DFT-r2SCAN run on NaO2Cl (C2/c), -0.5% uniaxial strain along [001] finished: atomic volume = 14.7 Å3/atom
DFT-PBEsol run on LiInTe2 (P-3m1) finished: atomic volume = 26.2 Å3/atom
r2SCANh run on Rb2Al2SiGe (Amm2, no. 38) finished: atomic volume = 30.6 Å3/atom
DFT-HSE06 run on AgMnO2 (C2/m, no. 12) (remark: not the ground state) finished: atomic volume = 12.7 Å3/atom
DFT-r2SCAN run on AcScF6 (R-3m), at 8 GPa finished: atomic volume = 12.8 Å3/atom
DFT-PBEsol run on Rb2CsKAg4S4 (C2/m, no. 12) finished: atomic volume = 26.3 Å3/atom
DFT (LDA) run on CsRb2At3 (P-3m1, no. 164) finished: atomic volume = 50.8 Å3/atom
DFT (LDA) run on Ga5P4As (I-4m2, no. 119) finished: atomic volume = 20.2 Å3/atom
DFT (LDA) run on Ga4BP4Sb (R3m, no. 160), under an applied pressure of 9 GPa finished: atomic volume = 17.8 Å3/atom
MACE-MPA-0 (machine-learned potential) run on BaSrHfPtO6 (Cm, no. 8) finished: atomic volume = 13.8 Å3/atom
SevenNet-l3i5 (machine-learned potential) run on RhRu3 (P63/mmc) finished: atomic volume = 14.0 Å3/atom
DFT-r2SCAN run on GeCu2O4 (Fddd, no. 70), under biaxial strain of +1% in the (110) plane finished: atomic volume = 11.0 Å3/atom
r2SCAN+rVV10 run on YSI (Pmmn) finished: atomic volume = 34.0 Å3/atom
TM run on RhCu (P4/nmm, no. 129) finished: atomic volume = 12.6 Å3/atom
DFT-PBEsol run on Ba4SeTe3 (Pmmm, no. 47), under an applied pressure of 3 GPa finished: atomic volume = 37.2 Å3/atom
OFR2 run on hexagonal WC (P-6m2, no. 187), under biaxial strain of -3% in the (11-20) plane finished: atomic volume = 10.0 Å3/atom [lab value: unstrained WC (P-6m2): volume 10.32 Å³/atom (diffraction)]
PET-OMat-S (machine-learned potential) run on tetragonal BaTiO3, under biaxial strain of -1.6% in the (110) plane finished: atomic volume = 13.2 Å3/atom [lab value: unstrained BaTiO3 (P4mm): volume 12.86 Å³/atom (diffraction)]
r2SCAN+D3(BJ)-ATM run on Al4CO4 (Cmc21, no. 36), under biaxial strain of +0.5% in the (001) plane finished: atomic volume = 12.4 Å3/atom [lab value: unstrained Al4CO4 (Cmc21): volume 12.46 Å³/atom (diffraction)]
r2SCAN0+SOC run on monoclinic WO3 (P21/c, no. 14), ε_[010] = +2%, uniaxial finished: atomic volume = 13.4 Å3/atom [lab value: unstrained WO3 (P21/c): volume 13.24 Å³/atom (diffraction)]
r2SCAN+D4 run on Hg3ZnTe4 (Amm2, no. 38), under an applied pressure of 4 GPa finished: atomic volume = 30.8 Å3/atom
rev-vdW-DF2 run on chalcopyrite ZnGeSb2 finished: atomic volume = 29.9 Å3/atom
SCAN run on Mg6Ir2Cu (P-3m1, no. 164) finished: atomic volume = 16.1 Å3/atom
PET-MAD-S 1.6 (machine-learned potential) run on NiAs-type MgS finished: atomic volume = 17.7 Å3/atom [lab value: MgS (Fm-3m): volume 17.61 Å³/atom (diffraction)]
DFT-PBEsol run on Be4SeTe3 (P-4m2, no. 115), under an applied pressure of 4 GPa finished: atomic volume = 19.6 Å3/atom
DFT-PBEsol run on RuB (P-6m2) finished: atomic volume = 9.9 Å3/atom
DFT-PBEsol run on CdPb3Sn2S6 (Pm, no. 6), under an applied pressure of 3 GPa finished: atomic volume = 23.0 Å3/atom
DFT-PBEsol run on Ru3Si2 (P-3m1, no. 164) finished: atomic volume = 13.7 Å3/atom
DFT-PBEsol run on Sr4Sb2O (I4mm), +2% uniaxial strain along [001] finished: atomic volume = 30.1 Å3/atom
DFT-PBEsol run on Li3SbSe4 (I-42m, no. 121) finished: atomic volume = 24.7 Å3/atom
SevenNet-l3i5+D3(BJ) (machine-learned potential) run on SrCaBi2O6 (R3, no. 146) finished: atomic volume = 15.4 Å3/atom
r2SCAN+rVV10 run on Rh4S3OCl4 (P3m1, no. 156) finished: atomic volume = 18.3 Å3/atom
DFT-PBEsol run on Mg4LaY (F-43m, no. 216), under biaxial strain of -1.5% in the (110) plane finished: atomic volume = 25.8 Å3/atom